{"compound": "trigonal GaBP2", "space_group": "P3m1, #156", "method": "DFT-PBEsol", "volume per atom [Å3/atom]": 15.6}
{"compound": "rhombohedral lanthanum aluminum oxide", "space_group": "R-3c, #167", "system": "at 12 gigapascals", "method": "DFT-PBEsol", "volume per atom [Å3/atom]": 10.2, "expt.": "LaAlO3 (R-3c) at ambient pressure: volume = 10.85 Å³/atom (diffraction)"}
{"compound": "rhombohedral silver bismuth sulphide", "space_group": "R-3m, #166", "method": "DFT-PBEsol", "volume per atom [Å3/atom]": 21.2, "expt.": "AgBiS2 (P-3m1): volume = 22.79 Å³/atom (diffraction)"}
{"compound": "tetragonal Cd2SSe", "space_group": "P-4m2, #115", "method": "revTPSS", "volume per atom [Å3/atom]": 27.4}